Simulation summary

Crystal, Space group, Case, Method, Result, measured
VNbO4, I-4m2, spins alternating (101) planes, DFT-PBEsol, density 4.888 g/cm³; mean distance to the nearest neighbour 1.965 Å, -
PbCNi3, "Pm-3m, no. 221", -, DFT-PBEsol, volume 12 Å³/atom, -
Hf5Nb2N7, "C2/m, no. 12", -, PET-OMAD-S (machine-learned potential), shear modulus (Hill average) 145.0 GPa; Young's modulus (Hill average) 365.9 GPa; Poisson's ratio (Hill average) 0.262; longitudinal speed of sound in a polycrystal 5.992 km/s; transverse speed of sound in a polycrystal 3.405 km/s; elastic Debye temperature 504.4 K, -
MnP-type nickel monosilicide, "Pnma, no. 62", under 1.5 GPa, SevenNet-l3i5 (machine-learned potential), volume 12 Å³/atom, NiSi (Pnma) at ambient pressure: volume = 12.09 Å³/atom (diffraction)